First-principles data

With r²SCAN, we obtain for HfZr$_{3}$C$_{2}$As$_{2}$ (P3m1) an average volume per atom of 16.3 Å^3/atom.
In the lab, ZrN (Fm-3m) shows a volume of 11.99 Å³/atom (diffraction). Calculations on ZrN (P63/mmc) with WC yield an average volume per atom of 11.9 Å^3/atom.
With vdW-DF-cx, we obtain for 2H-tungsten(IV) telluride (uniaxial [0001] strain of -1.6%) an average volume per atom of 24.7 Å^3/atom.
With GGA-PBEsol, we obtain for BeZnS$_{2}$ (R3m) an average volume per atom of 16.6 Å^3/atom.